Calculated properties

## CaCoNiP2 (space group I-4m2), (100) surface, 3.8 Å film
PBEsol results
mean distance to the nearest neighbour: 2.257 Å
distance between the film's outermost nuclei: 2.312 Å
shortest distance between two atoms: 2.127 Å

## orthorhombic CaCl2 (space group Pnnm)
r2SCAN results
volume: 28 Å³ per atom
measured: volume = 28.09 Å³/atom (diffraction)

## ordered Ge0.1Si0.9 (space group Cm, monoclinic), Cu(i)[0] defect, silicon-rich, 30 atoms/cell
LDA results
remark: doubtful: it includes the strain energy of another functional's geometry
defect formation energy: 1.6 eV

## Hg5In2Te8 (space group I-4m2, tetragonal), Tl(Hg) defect (site 1 of 2), 1 of 10 replaced
PBE results
remark: doubtful: it includes the strain energy of another functional's geometry
substitution energy: 0.5 eV

## Si2GeC (space group P1), neutral C-on-Si antisite (site 4 of 6), 36-atom cell, from the pure elements
PBE+D3(BJ) results
remark: doubtful: it includes the strain energy of another functional's geometry
defect formation energy: 3.0 eV

## TaNbW2SeS7 (space group Pm)
rev-vdW-DF2 results
remark: doubtful: it includes the strain energy of another functional's geometry
energy of formation: -1.0 eV per atom

## ordered InAs0.4Sb0.6 (space group I-4m2, tetragonal), (100) face, 4.6 Å thick film
PBE results
electron affinity: 3.9 eV

## BiSbTe3 (space group R3m, rhombohedral), 2D sheet, 1L
PBE+D3(BJ) results
mean distance to the nearest neighbour: 3.051 Å
height between the outermost atoms: 7.499 Å
lattice constant a: 4.293 Å

## ordered In0.5Al0.5Sb (space group P-4m2, tetragonal)
r2SCAN results
lattice constant a: 4.498 Å
lattice constant c: 6.369 Å

## TaNbAsP (space group Imm2), (010) surface, 5.1 Å film
r2SCAN results
mean distance to the nearest neighbour: 2.491 Å
distance between the film's outermost nuclei: 3.524 Å
shortest distance between two atoms: 2.438 Å

## ordered In0.8Ga0.2P (space group R3m, rhombohedral), (11-20) face, 8.3 Å thick film
r2SCAN results
ionization potential: 5.5 eV

## GaAlNAs (space group R3m, rhombohedral), V(Ga)[0] defect, 28-atom supercell, elemental reference states
r2SCAN results
remark: doubtful: it includes the strain energy of another functional's geometry
defect formation energy: 1.4 eV